DFT results

ordered ZnS0.5Se0.5 in Cm by MACE-MPA-0 (machine-learned potential) -> V/N 21.9 Å³/atom
ordered HfS0.25Se1.75 in P3m1 by LDA -> V/N 22.9 Å³/atom
Sn6S5Se in P-3m1 by GGA-PBEsol -> V/N 24.1 Å³/atom
ordered Sn1.5Ge0.5C in P6_3mc by GGA-PBE -> V/N 21.0 Å³/atom
KNaTaNbO6 in Pmmm, -2.4% biaxial strain parallel to (100) by GGA-PBEsol -> V/N 12.0 Å³/atom
IrCo2Pt in C2/m, +2% biaxial strain parallel to (001) by PET-OMat-S (machine-learned potential) -> V/N 13.6 Å³/atom
ScTiAl2O6 in P-3m1 by GGA-PBE -> V/N 10.4 Å³/atom
HfMoC in P3m1 by revPBE -> V/N 14.4 Å³/atom
CuBiS2 in Pnma, +3% [100] uniaxial strain by PET-OMAD-S (machine-learned potential) -> V/N 21.5 Å³/atom [measured: unstrained CuBiS2 (Pnma): volume = 21.85 Å³/atom (diffraction)]
K2GeF6 in P-3m1, -0.75% [0001] uniaxial strain by LDA -> V/N 12.8 Å³/atom [measured: unstrained K2GeF6 (P-3m1): volume = 14.13 Å³/atom (diffraction)]
Co3NiSi8 in Cmmm by PW91 -> V/N 13.1 Å³/atom
LiV2O4 spinel, Imma symmetry before relaxation by vdW-DF -> V/N 10.6 Å³/atom [measured: volume = 10.00 Å³/atom (295 K, diffraction)]
BAl3P2As2 in P3m1 by GGA-PBEsol -> V/N 19.4 Å³/atom
ordered Ge0.75Si1.25C in P3m1, at p = 3 GPa by GGA-PBE (remark: doubtful: the k-mesh, or the interpolation on it, may be too coarse) -> V/N 14.5 Å³/atom
LiFeP2O7 in P2_1, -1.5% biaxial strain parallel to (001) by CHGNet 0.3.0 (machine-learned potential) -> V/N 12.0 Å³/atom [measured: unstrained LiFeP2O7 (P21): volume = 11.51 Å³/atom (diffraction)]
MgLiSn in F-43m, +3% [111] uniaxial strain by PET-OMAD-S (machine-learned potential) -> V/N 21.7 Å³/atom